DFT results

Formula	Symmetry	System	Functional	Remark	Calculated band gap [eV]	experiment
La2Pd2In	P4/mbm	-	r²SCAN+rVV10	-	0.0	-
Gd2NCl3	P-1	-	r²SCAN	-	3.3	-
AgIn31Sn16S16	P2	-	HSE06	-	0.4	-
TaCo2B2	I4/mmm	-	r²SCAN	-	0.0	-
Ba4Zr3O10	I4/mmm	-	HSE06	-	4.7	-
chalcopyrite CuGaSe2	I-42d	-	r²SCANh	-	1.3	band gap 1.67 eV (chalcopyrite, direct)
DyNiZn	P-62m	-	r²SCAN	4f levels left out	0.0	-
Ag2MgSnSe4	I-42m	-	HSE06	-	1.0	-
NaLuTe2	R-3m	-	HSE06	-	1.9	-
ZnBe15Se8S8	Fmm2	-	r²SCANh	-	3.5	-
Ga2Ge2O7	C2/c	-	DD-RSH-CAM with spin-orbit coupling	-	6.8	-
chalcopyrite BeSnAs2	-	-	HSE06	-	1.3	-
Hg27TeS26	F-43m	-	HSEsol	-	0.2	-
CuMg3O4	Pm-3m	-	HSE06	-	0.9	-
Be35IrO36	P3m1	-	HSE06	-	3.3	-
Rb3Cu8Se6	C2/m	-	r²SCAN+rVV10	-	0.0	band gap 0 eV (metallic, no gap)
Mg5CdS6	C2/m	-	DD-RSH-CAM with spin-orbit coupling	-	3.7	-
Hg2GeTe4	I-4	-	evGW0	-	0.9	band gap 0.4 eV (polycrystal, Goldsmid-Sharp estimate from the measured Seebeck maximum)
rock-salt CaTe	-	-	evGW0	-	3.3	optical gap 4.1 eV
diaspore (AlO(OH))	Pnma	-	HSE06	-	7.6	-
AcNiAl	P2_13	-	r²SCAN	-	0.0	-
Ti5Sn4	P63/mcm	-	PBEsol	-	0.0	-
SrP	P-62m	start: r²SCAN	GW (G₀W₀@r²SCAN)	-	1.5	-
AgCrZrS4	Imma	-	HSE06	-	1.4	-